{"formula": "InAlSn2O6", "sg": "R3", "case": "-0.5% biaxial strain in the (0001) plane", "xc": "PBEsol", "lattice constant a [Å]": 5.414, "lattice constant c [Å]": 14.50, "density [g/cm³]": 6.433, "mean distance to the nearest neighbour [Å]": 2.003, "shortest distance from Sn to its first shell of neighbours [Å]": 2.061, "longest distance from Sn to its first shell of neighbours [Å]": 2.238}
{"formula": "TiMo₂NbS₈", "sg": "P3m1, trigonal", "case": "ε_[11̄00] = -2%, uniaxial", "xc": "PBE+D3(BJ)", "lattice constant a [Å]": 3.178, "lattice constant c [Å]": 23.86, "density [g/cm³]": 4.629, "mean distance to the nearest neighbour [Å]": 2.405, "shortest distance from Ti to its first shell of neighbours [Å]": 2.390, "longest distance from Ti to its first shell of neighbours [Å]": 2.405}
{"formula": "ordered Hf₀.₅Zr₁.₅Au₃In₃", "sg": "I4̄2m, tetragonal", "case": "(001)-plane biaxial strain: -0.8%", "xc": "PBE", "lattice constant a [Å]": 6.044, "lattice constant c [Å]": 17.81, "density [g/cm³]": 11.86, "mean distance to the nearest neighbour [Å]": 3.015, "shortest distance from In to its first shell of neighbours [Å]": 3.007, "longest distance from In to its first shell of neighbours [Å]": 3.127}
{"formula": "SrPbHf₂O₆", "sg": "Pmm2, orthorhombic", "xc": "PBE", "lattice constant a [Å]": 4.141, "lattice constant b [Å]": 8.300, "lattice constant c [Å]": 4.185, "density [g/cm³]": 8.634, "mean distance to the nearest neighbour [Å]": 2.168, "shortest distance from Sr to its first shell of neighbours [Å]": 2.744}
{"formula": "ErGa₃", "sg": "Pm3̄m, cubic", "observed": "a = 4.211 Å (diffraction)", "xc": "PBEsol", "lattice constant a [Å]": 4.164, "density [g/cm³]": 8.659, "mean distance to the nearest neighbour [Å]": 2.944, "shortest distance from Ga to its first shell of neighbours [Å]": 2.944, "longest distance from Ga to its first shell of neighbours [Å]": 2.944}
{"formula": "FePI", "sg": "Pmn2₁, orthorhombic", "case": "ε_[010] = -1%, uniaxial", "xc": "PBEsol", "lattice constant a [Å]": 3.557, "lattice constant c [Å]": 5.866, "density [g/cm³]": 6.731, "mean distance to the nearest neighbour [Å]": 2.350, "mean transverse strain [%]": 0.253}
{"formula": "ordered InGa₀.₅Al₀.₅O₃", "sg": "R3, rhombohedral", "xc": "PBEsol", "lattice constant a [Å]": 5.232, "lattice constant c [Å]": 13.75, "density [g/cm³]": 6.454, "mean distance to the nearest neighbour [Å]": 1.976}
{"formula": "Ni₃Ag₃Sn₂", "sg": "P4mm, tetragonal", "case": "pressure: 10 GPa", "xc": "PBE", "lattice constant a [Å]": 3.139, "lattice constant c [Å]": 12.22, "density [g/cm³]": 10.17, "mean distance to the nearest neighbour [Å]": 2.649, "mean distance from the Ni site to its first shell of neighbours [Å]": 2.788}
{"formula": "ordered Ge₀.₁₂₅Si₀.₈₇₅", "sg": "Pmm2, orthorhombic", "case": "pressure: 1 GPa", "xc": "PBEsol", "lattice constant a [Å]": 3.852, "lattice constant b [Å]": 7.703, "lattice constant c [Å]": 5.429, "density [g/cm³]": 2.775, "mean distance to the nearest neighbour [Å]": 2.349, "shortest distance from Ge to its first shell of neighbours [Å]": 2.379}
{"formula": "face-centered cubic cobalt", "case": "ε_[111] = +1.5%, uniaxial", "observed": "unstrained Co (αCo (fcc), Fm-3m): a = 3.544 Å; unstrained Co (β, Fm-3m): density 8.7 g/cm³ (293 K)", "xc": "PBE", "lattice constant a [Å]": 3.528, "density [g/cm³]": 8.915, "mean distance to the nearest neighbour [Å]": 2.480, "shortest distance from Co to its first shell of neighbours [Å]": 2.480, "longest distance from Co to its first shell of neighbours [Å]": 2.510, "mean transverse strain [%]": -0.323}
{"formula": "ordered GeS₀.₂₅Se₀.₇₅", "sg": "Pmmm, orthorhombic", "xc": "PBEsol", "lattice constant a [Å]": 3.894, "lattice constant b [Å]": 5.513, "lattice constant c [Å]": 7.788, "density [g/cm³]": 5.557, "mean distance to the nearest neighbour [Å]": 2.734}
{"formula": "Cd2SSe", "sg": "P-4m2", "case": "-1.5% biaxial strain in the (110) plane", "xc": "PBE", "lattice constant a [Å]": 4.304, "lattice constant c [Å]": 11.94, "density [g/cm³]": 5.047, "mean distance to the nearest neighbour [Å]": 2.608, "shortest distance from S to its first shell of neighbours [Å]": 2.574, "longest distance from S to its first shell of neighbours [Å]": 2.577}
{"formula": "K₂ZnVO₄", "sg": "Cmc2₁, orthorhombic", "xc": "PBE+U", "lattice constant a [Å]": 6.018, "lattice constant b [Å]": 12.26, "lattice constant c [Å]": 7.679}
{"formula": "TiSiC₂", "sg": "Cm, monoclinic", "case": "pressure: 3 GPa", "xc": "PBE", "lattice constant a [Å]": 36.66, "lattice constant b [Å]": 3.192, "lattice constant c [Å]": 5.577, "density [g/cm³]": 3.565, "mean distance to the nearest neighbour [Å]": 1.921, "shortest distance from Ti to its first shell of neighbours [Å]": 1.972}
{"formula": "cubic cesium lead chloride", "observed": "a = 5.605 Å (perovskite, high-temperature form, above 47 C), density 4.168 g/cm³ (cubic perovskite, 323 K, X-ray)", "xc": "PBEsol", "lattice constant a [Å]": 5.613, "density [g/cm³]": 4.192, "mean distance to the nearest neighbour [Å]": 3.039, "shortest distance from Cl to its first shell of neighbours [Å]": 2.807, "longest distance from Cl to its first shell of neighbours [Å]": 2.807}
{"formula": "LaY", "sg": "P-6m2", "case": "+3.6% biaxial strain in the (0001) plane", "xc": "PBEsol", "lattice constant a [Å]": 3.741, "lattice constant c [Å]": 5.679, "density [g/cm³]": 5.497, "mean distance to the nearest neighbour [Å]": 3.567, "shortest distance from Y to its first shell of neighbours [Å]": 3.567, "longest distance from Y to its first shell of neighbours [Å]": 3.741}
{"formula": "AuAlO₃", "sg": "C2/c, monoclinic", "xc": "PBEsol", "lattice constant a [Å]": 3.831, "lattice constant b [Å]": 10.35, "lattice constant c [Å]": 5.872, "density [g/cm³]": 8.011, "mean distance to the nearest neighbour [Å]": 1.937, "β of the conventional cell [°]": 104.4}
{"formula": "GdCoAgB₂", "sg": "I4̄m2, tetragonal", "case": "pressure: 4 GPa", "xc": "PBEsol", "lattice constant a [Å]": 3.680, "lattice constant c [Å]": 9.034, "density [g/cm³]": 9.382, "mean distance to the nearest neighbour [Å]": 2.172, "shortest distance from Ag to its first shell of neighbours [Å]": 2.301, "longest distance from Ag to its first shell of neighbours [Å]": 2.301}
{"formula": "InAlO₃", "sg": "P6₃/mmc, hexagonal", "xc": "PBE", "lattice constant a [Å]": 3.286, "lattice constant c [Å]": 12.03, "density [g/cm³]": 5.603, "mean distance to the nearest neighbour [Å]": 1.958, "shortest distance from In to its first shell of neighbours [Å]": 2.197, "longest distance from In to its first shell of neighbours [Å]": 2.197}
{"formula": "SnTi₂O₆", "sg": "C2, monoclinic", "case": "(001)-plane biaxial strain: +1%", "xc": "PBEsol", "lattice constant a [Å]": 9.960, "lattice constant b [Å]": 5.613, "lattice constant c [Å]": 6.170, "density [g/cm³]": 2.989, "mean distance to the nearest neighbour [Å]": 1.819, "shortest distance from Ti to its first shell of neighbours [Å]": 1.803}
{"formula": "SnSi₂CGe₂", "sg": "Imm2, orthorhombic", "xc": "PBEsol", "lattice constant a [Å]": 3.616, "lattice constant b [Å]": 3.837, "lattice constant c [Å]": 16.45, "density [g/cm³]": 4.835, "mean distance to the nearest neighbour [Å]": 2.226}
{"formula": "rhodium ditelluride", "sg": "Pa3̄, cubic", "observed": "a = 6.442 Å (C2), density 8.84 g/cm³ (pyrite, polycrystal)", "xc": "r2SCAN", "lattice constant a [Å]": 6.500, "density [g/cm³]": 8.660, "mean distance to the nearest neighbour [Å]": 2.684}
{"formula": "TaSiC₂", "sg": "P6₃mc, hexagonal", "case": "(0001)-plane biaxial strain: +3.6%", "xc": "PBEsol", "lattice constant a [Å]": 3.321, "lattice constant c [Å]": 10.67, "density [g/cm³]": 7.598, "mean distance to the nearest neighbour [Å]": 1.981, "shortest distance from Si to its first shell of neighbours [Å]": 1.945, "longest distance from Si to its first shell of neighbours [Å]": 1.974}
{"formula": "ordered Hf₀.₂₅Ti₀.₇₅O₂", "sg": "C222, orthorhombic", "case": "(001)-plane biaxial strain: -3%", "xc": "PBEsol", "lattice constant a [Å]": 5.235, "lattice constant b [Å]": 9.545, "lattice constant c [Å]": 5.589, "density [g/cm³]": 5.353, "mean distance to the nearest neighbour [Å]": 1.932, "shortest distance from Ti to its first shell of neighbours [Å]": 1.906}
{"formula": "2H-silicon carbide", "sg": "P6₃mc, hexagonal", "case": "(0001)-plane biaxial strain: +1%", "observed": "unstrained SiC (2H wurtzite, P63mc): density 3.2 g/cm³ (single crystal, X-ray density, X-ray diffraction); unstrained SiC (2H, P63mc): a = 3.08 Å (approximate value)", "xc": "PBE", "lattice constant a [Å]": 3.123, "lattice constant c [Å]": 5.065, "density [g/cm³]": 3.114, "mean distance to the nearest neighbour [Å]": 1.907, "shortest distance from C to its first shell of neighbours [Å]": 1.907, "longest distance from C to its first shell of neighbours [Å]": 1.909}
{"formula": "Mo₄Fe₂B", "sg": "Fd3̄m, cubic", "xc": "PBE", "lattice constant a [Å]": 11.42}
{"formula": "La₂ScAlO₆", "sg": "P4/mmm, tetragonal", "xc": "PBEsol", "lattice constant a [Å]": 3.925, "lattice constant c [Å]": 7.720, "density [g/cm³]": 6.222, "mean distance to the nearest neighbour [Å]": 2.067}
{"formula": "barium monogermanide", "sg": "Cmcm, orthorhombic", "case": "ε_[100] = +1%, uniaxial", "observed": "BaGe (Cmcm): a = 5.062, b = 11.954, c = 4.301 Å (X-ray diffraction, on the paper's own axes)", "xc": "PBE", "lattice constant a [Å]": 5.147, "lattice constant b [Å]": 12.18, "lattice constant c [Å]": 4.341, "density [g/cm³]": 5.126, "mean distance to the nearest neighbour [Å]": 3.080, "shortest distance from Ge to its first shell of neighbours [Å]": 2.680}
{"formula": "ordered W₀.₅Mo₀.₅N", "sg": "Cc, monoclinic", "case": "(001)-plane biaxial strain: -1%", "xc": "r2SCAN", "lattice constant a [Å]": 5.680, "lattice constant b [Å]": 9.938, "lattice constant c [Å]": 5.703, "density [g/cm³]": 12.70, "mean distance to the nearest neighbour [Å]": 2.151, "shortest distance from N to its first shell of neighbours [Å]": 2.137}
{"formula": "Ta₅V₅N₁₂", "sg": "P321, trigonal", "xc": "PBEsol", "lattice constant a [Å]": 5.021, "lattice constant c [Å]": 9.979, "density [g/cm³]": 10.12, "mean distance to the nearest neighbour [Å]": 2.050}
{"formula": "WMoSe2Te2", "sg": "Imm2", "xc": "PBE+D3(BJ)", "lattice constant a [Å]": 3.389, "lattice constant b [Å]": 26.75, "lattice constant c [Å]": 5.843, "density [g/cm³]": 8.689, "mean distance to the nearest neighbour [Å]": 2.593, "shortest distance from W to its first shell of neighbours [Å]": 2.538}
{"formula": "ordered CdSe₀.₂₅Te₀.₇₅", "sg": "P3m1, trigonal", "case": "(0001)-plane biaxial strain: -2%", "xc": "PBE", "lattice constant a [Å]": 4.514, "lattice constant c [Å]": 15.30, "density [g/cm³]": 5.603, "mean distance to the nearest neighbour [Å]": 2.775, "shortest distance from Cd to its first shell of neighbours [Å]": 2.683, "longest distance from Cd to its first shell of neighbours [Å]": 2.866}